formula; symmetry; case; theory; computed energy band gap [eV]; experimental value
Mo2S3Se; -; sheet; LDA; 1.70; -
MgZn₅O₆; P31m; +1% biaxial strain parallel to (101̄0); PBEsol; 1.03; -
MoSSe; P6̄m2; ordered, space group P6̄m2, 5% unlike pairs; PBEsol; 0.36; MoSSe (P3m1): optical gap = 1.68 eV (film, 1 layer, photoluminescence)
potassium thioantimonate (K₃SbS₄); I4̄3m; -; PBE+D4; 2.02; -
awaruite (FeNi₃); -; -; AM05; 0.00; -
ZnCdTe2; P3m1; -; HSE06@PBE; 1.34; -
RuCo5; P2/m; -; revPBE; 0.00; -
MgCdSe₂; P3m1; ordered, space group P3m1, 12% unlike pairs; HSE06@PBE; 1.71; -
CdP₂SnS₆; R3̄; ordered, space group R3̄, 100% unlike pairs; HSE06@PBE; 2.12; -
Ga₂AlAs₃; I4̄m2; (001) in-plane biaxial strain of +3%, no out-of-plane cell relaxation; GW (G0W0 from PBE); 0.80; -
Sn₃Sb₄; Fd3̄m; at p = 3 GPa; HSE06; 0.00; -
WMoS2Se2; Pm; -; optB88-vdW; 0.85; WMoS2Se2 (alloy, P63/mmc): optical gap = 1.74 eV (nanostructure, UV-Vis absorbance)
half-Heusler ZrCoAs; -; -; GW (G0W0 from PBE); 1.46; -
Pb2SeCTe5; P3m1; -; LDA; 0.00; -
CuCo₂GaO₄; C2/m; (100) in-plane biaxial strain of +2.4%, no out-of-plane cell relaxation; PBE; 0.00; -
HfTi₃Nb₂N₆; P3m1; -; PBE; 0.00; -
langasite-type Sr₃Al₃Si₂TaO₁₄; -; -; HSE06; 6.43; -
Al₂SeS; -; freestanding sheet, under an in-plane biaxial strain of +1.5%; r²SCAN+D4; 2.31; -
Hf2TiS3Se3; -; sheet; LAK; 0.93; -
yttrium orthoaluminate (YAlO₃); R3̄c; +1.5% biaxial strain parallel to (0001); HSE06@PBE; 6.85; -
lead sesquioxide (Pb₂O₃); Cmcm; -; PBE; 0.97; -
TaSi₅C₅Sn; P3m1; -; rSCAN; 0.00; -
Ga2AlSbAs2; Cm; -1% biaxial strain in the (001) plane; PBEsol; 0.58; -
rubidium fluoride (RbF); F4̄3m; -; B3LYP; 6.73; RbF (cubic NaCl, Fm-3m): band gap = 10.0 eV
LiCuTa2O6; R3; -; PBE; 1.12; -
Cd₂WMoO₈; P2; -1.2% [001] uniaxial strain; HSE06; 3.92; -
Zn₂GeSiN₄; P2₁; strained +6.75% in shear between [001] and [010]; HSE06@PBE; 4.01; -
PbO; -; sheet; HSE06; 3.52; -
A-type gadolinium oxide; -; -; HSE03; 5.04; Gd2O3 (cubic, Ia-3): band gap = 5.4 eV
Sr2HfSnO6; P4/mbm; -; TPSS; 2.83; -
In2GaTe2Se; P3m1; -4.5% biaxial strain in the (0001) plane; PBEsol; 0.00; -
NaLaRu₂O₆; I4̄2m; +1.6% biaxial strain parallel to (001); PBE; 0.00; -